Computed values

r2SCAN+rVV10 run on Fr2PaOF5 [I4mm] finished: volume = 23.5 A^3/atom
DFT (PBE) run on Ta3V2Si3 [P63/mcm] finished: volume = 14.7 A^3/atom
DFT (PBE) run on B2 HfRu [Pm-3m] finished: volume = 17.1 A^3/atom [lab value: volume = 16.90 Å³/atom (diffraction)]
r2SCAN meta-GGA run on Mn [Cmcm] finished: volume = 14.7 A^3/atom [lab value: Mn (I-43m): volume = 12.21 Å³/atom (298 K, diffraction)]